PBEsol predicts that double perovskite LiBa2ReO6 [Fm-3m] has a lattice constant a of 8.067 Å, a density of 7.134 g/cm^3 and a mean nearest-neighbor separation of 2.102 Å. In the lab, it shows a = 8.121 Å (single crystal, single-crystal diffraction).
PBEsol predicts that CuBSe2 [Cm] (under an applied pressure of 5 GPa) has a lattice constant a of 7.876 Å, a b-axis length of 3.226 Å, a unit-cell parameter c of 5.990 Å, a density of 5.874 g/cm^3, a mean nearest-neighbor separation of 2.000 Å and an average of the 7 shortest interatomic distances from the Cu site of 2.567 Å.
PBE+U predicts that Mn2BiSb2O7 [Cmc2_1] has a lattice constant a of 20.58 Å, a b-axis length of 5.737 Å and a unit-cell parameter c of 5.626 Å.
PBEsol predicts that Cd4Hg2SeS5 [P3m1] has a lattice constant a of 4.161 Å, a unit-cell parameter c of 20.37 Å, a density of 5.925 g/cm^3 and a mean nearest-neighbor separation of 2.537 Å.
PBE+D3(BJ) predicts that MoVS2Se2 [P3m1] (-1.2% biaxial strain in the (0001) plane) has a lattice constant a of 3.175 Å, a unit-cell parameter c of 12.21 Å, a density of 5.750 g/cm^3, a mean nearest-neighbor separation of 2.405 Å, a minimum first-shell distance around Mo of 2.393 Å and a maximum distance from Mo to its first-shell neighbors of 2.518 Å.
PBE gives SnGeSe2 [R-3m] (+1.2% (0001) biaxial strain) a lattice constant a of 4.189 Å, a unit-cell parameter c of 20.14 Å, a density of 5.684 g/cm^3, a mean nearest-neighbor separation of 2.912 Å, a minimum first-shell distance around Sn of 3.012 Å and a maximum distance from Sn to its first-shell neighbors of 3.012 Å.
r2SCAN predicts that GeSi3 [C2/m] (under an applied pressure of 3 GPa) has a lattice constant a of 12.74 Å, a b-axis length of 3.846 Å, a unit-cell parameter c of 6.652 Å, a density of 3.245 g/cm^3, a mean nearest-neighbor separation of 2.338 Å and a minimum first-shell distance around Ge of 2.362 Å.
PBEsol gives Zr2MoN3 [P-3m1] (+1% biaxial strain in the (0001) plane) a lattice constant a of 3.213 Å, a unit-cell parameter c of 7.516 Å, a density of 7.920 g/cm^3, a mean nearest-neighbor separation of 2.224 Å, a minimum first-shell distance around Mo of 2.197 Å and a maximum distance from Mo to its first-shell neighbors of 2.197 Å.
PBEsol gives delta-MoN [P63mc] (+2.4% uniaxial strain along [0001]) a lattice constant a of 5.642 Å, a unit-cell parameter c of 5.765 Å, a density of 9.189 g/cm^3, a mean nearest-neighbor separation of 2.144 Å, a minimum first-shell distance around N of 2.127 Å and a maximum distance from N to its first-shell neighbors of 2.226 Å. In experiments on unstrained MoN (P63mc), a = 5.737, c = 5.619 Å (powder, neutron diffraction). In experiments on unstrained MoN (hexagonal), the density is 9.18 g/cm³ (theoretical density).
PBEsol gives Ag2PbAsI [P3m1] (-1.5% biaxial strain in the (0001) plane) a lattice constant a of 4.352 Å, a unit-cell parameter c of 8.044 Å, a density of 7.864 g/cm^3, a mean nearest-neighbor separation of 2.714 Å, a minimum first-shell distance around I of 2.933 Å and a maximum distance from I to its first-shell neighbors of 3.584 Å.
PBE+U predicts that Bi6Fe2Ti3O18 [Cm] has a lattice constant a of 5.734 Å, a b-axis length of 5.569 Å, a unit-cell parameter c of 24.87 Å and a lattice angle β of the conventional cell of 95.50 °.
PBE gives Sr2BiTaO6 [P4/mmm] a lattice constant a of 4.275 Å, a unit-cell parameter c of 8.559 Å, a density of 7.020 g/cm^3 and a mean nearest-neighbor separation of 2.246 Å.
PBE+D3(BJ) gives TaWSe2Te2 [P-6m2] a lattice constant a of 3.394 Å, a unit-cell parameter c of 13.51 Å, a density of 9.585 g/cm^3, a mean nearest-neighbor separation of 2.671 Å, a minimum first-shell distance around Te of 2.783 Å and a maximum distance from Te to its first-shell neighbors of 2.783 Å.
PBEsol predicts that CaCu5 intermetallic [P6/mmm] has a lattice constant a of 5.010 Å, a unit-cell parameter c of 3.980 Å, a density of 6.867 g/cm^3, a mean nearest-neighbor separation of 2.532 Å, a minimum first-shell distance around Cu of 2.460 Å and a maximum distance from Cu to its first-shell neighbors of 2.505 Å. When CaCu5 (P6/mmm) is measured, a = 5.092, c = 4.086 Å (D2d).
LDA predicts that NbAs (niobium arsenide) [I4_1md] has a lattice constant a of 3.423 Å, a unit-cell parameter c of 11.54 Å, a density of 8.246 g/cm^3 and a mean nearest-neighbor separation of 2.591 Å. As measured, it has a = 3.454, c = 11.684 Å (tetragonal, powder, 300 K, synchrotron XRD) and a density of 7.93 g/cm³ (tetragonal).
r2SCAN gives SrCaTi2O6 (strontium calcium titanium oxide) [I-42m] (-1.2% (001) biaxial strain) a lattice constant a of 5.367 Å, a unit-cell parameter c of 7.895 Å, a density of 4.665 g/cm^3, a mean nearest-neighbor separation of 2.055 Å, a minimum first-shell distance around O of 1.936 Å and a maximum distance from O to its first-shell neighbors of 1.974 Å.